crystal  space group  case  theory  remark  result  measured
ordered Sn0.5Ge0.5Se2  I-4  biaxially strained by +0.8% in the (001) plane  PBEsol  -  computed largest energy gap near the Fermi level 1.184 eV; computed highest occupied to lowest unoccupied eigenvalue gap 1.184 eV  -
Ga2AlAs3  P63mc  -  r2SCAN  -  length of lattice vector a 3.997 Å; lattice constant c 19.77 Å  -
Na2SO4  Cmcm  -  PBEsol  -  average electron effective mass 0.52 m_e  -
(100)-oriented LaSbTe surface  P4/nmm  8.7 Å slab  PBEsol  -  CBM depth below vacuum 4.22 eV  -
CuTa2S4  P3m1  bromine substituting for sulfur (site 3 of 4), 1/16 substitution  PBEsol  doubtful  DOS near E_F (about ±0.4 eV) 0.270 states/eV per atom  -
BiSbS3  Cm  Pb substituting for Bi (3-fold site), 1 in 6  PBE+D3  -  computed highest occupied to lowest unoccupied eigenvalue gap 0.000 eV  -
TaSiC2  P3m1  -  PBEsol  -  DOS near E_F (about ±0.4 eV) 0.258 states/eV per atom  -
NbTaSc2O8  C2  -  SevenNet-0 (machine-learned potential)  -  formation energy per atom -3.09 eV per atom  -
Al6P2As3Sb  Cm  -  SCAN  doubtful: it includes the strain energy of another functional's geometry  formation energy per atom -0.54 eV per atom  -
InGaAl2N4  Pm  neutral Cu interstitial, 32-atom cell  AM05  -  computed largest energy gap near the Fermi level 1.685 eV; computed highest occupied to lowest unoccupied eigenvalue gap 0.000 eV  -
SnHfS3Se  P3m1  neutral selenium-on-tin antisite defect, 24 atoms/cell  r2SCAN  -  computed largest energy gap near the Fermi level 0.896 eV; computed highest occupied to lowest unoccupied eigenvalue gap 0.896 eV  -
Sc2GaSbSeTe5  Pm  -  r2SCAN  doubtful: it includes the strain energy of another functional's geometry  excess enthalpy over a mechanical mixture of Pm GaSb3SeTe5 and Pm GaSc3SeTe5 -7.539 meV atom⁻¹  -
BiPO4  Cmcm  (001) surface, 10.8 Å film  PBEsol  -  computed bandgap 3.88 eV  bulk BiPO4 (P21/c): band gap = 3.92 eV (powder, diffuse reflectance)
Ni4CoSi10  Immm  -  PBE  -  length of lattice vector a 3.837 Å; b 5.394 Å; lattice constant c 19.19 Å  -
AgCo  R-3m  -  PBE  -  DOS near E_F (about ±0.2 eV) 0.985 states/eV per atom; ⟨v_F⟩ 3.558 10⁵ m/s; spin polarization near E_F -69.48 %; highest spin moment of any atom 1.793 μ_B  -
(001)-oriented ordered Ge0.5Si0.5O2 surface  P21/c  4.7 Å slab  PBEsol  -  ionisation energy 8.25 eV  -
Ca2AsCl  P3m1  Cu substituting for Ca (6-fold site), under +1.5% of biaxial strain in the (0001) plane (on the ordered crystal's own axes), 1 in 18  LDA+U  -  computed largest energy gap near the Fermi level 1.538 eV; computed highest occupied to lowest unoccupied eigenvalue gap 0.000 eV  -
Al4P3N  -  two-dimensional crystal  PBEsol  -  computed bandgap 1.22 eV  -
(100)-oriented ordered Mg0.5Zn0.5F2 surface  Cmmm  6.7 Å slab  PBEsol  doubtful: it includes the strain energy of another functional's geometry  E_surf 0.50 J/m2  -
(10-11)-oriented SnP3 surface  R-3m  16.3 Å slab  r2SCAN  -  work function φ 4.68 eV  -
TaN  -  (10-10) thin film, film thickness ~8 Å  PBEsol  -  work function φ 4.38 eV  -
Bi3Tl2Pt4I3  Cm  two-dimensional crystal, 1L nanosheet  PBE+D3(BJ)  -  cleavage energy E_cl 0.56 J/m2  -
(100)-oriented Bi2O2Se surface  I4/mmm  7.7 Å slab  PBEsol  -  mean nearest-neighbour (NN) spacing 2.311 Å; film thickness measured between the outermost atomic centers 6.049 Å; closest atom–atom distance 2.092 Å  -
TiPtSi2  Pm  neutral Pt vacancy (next to 2 Pt, 6 Si and 2 Ti), 32-atom cell, from the pure elements  PET-OMat-S (machine-learned potential)  -  formation enthalpy 2.83 eV  -
α-quartz SiO2  P3221  N substituting for O, 5.56% N  PBE  -  total spin magnetic moment of the cell 1 μ_B; highest spin moment of any atom 0.712 μ_B  -
Janus SnSSe  -  two-dimensional crystal, 3 layers thick  HSE06@PBE  doubtful  ionisation energy 6.86 eV  -
B2 InY  Pm-3m  -  r2SCAN  -  DOS near E_F (about ±0.4 eV) 0.547 states/eV per atom; isotropic shear modulus μ (Hill approximation) 23.19 GPa; Young's modulus (Voigt–Reuss–Hill average) 61.78 GPa; single-crystal elastic constant C11 70.64 GPa; single-crystal elastic constant C12 56.61 GPa; single-crystal elastic constant C44 48.61 GPa  -
Mn2Ta  P63/mmc  -  PBEsol  -  volume per atom 12.7 Å³/atom  volume = 13.26 Å³/atom (diffraction)
(110)-oriented ordered InP0.5As0.5 surface  I-42d  6.4 Å slab  optB88-vdW  doubtful: it includes the strain energy of another functional's geometry  E_surf 0.71 J/m2  -
(11-20)-oriented IrRu surface  P-6m2  8.1 Å slab  LDA  doubtful: it includes the strain energy of another functional's geometry  E_surf 4.25 J/m2  -
Ta2Si3C5  P3m1  -  PBE  -  length of lattice vector a 3.197 Å; lattice constant c 13.55 Å  -
BiSb3Se3Te3  Cm  sheet, 2 layers  PBE+D3(BJ)  -  cleavage energy E_cl 0.44 J/m2  -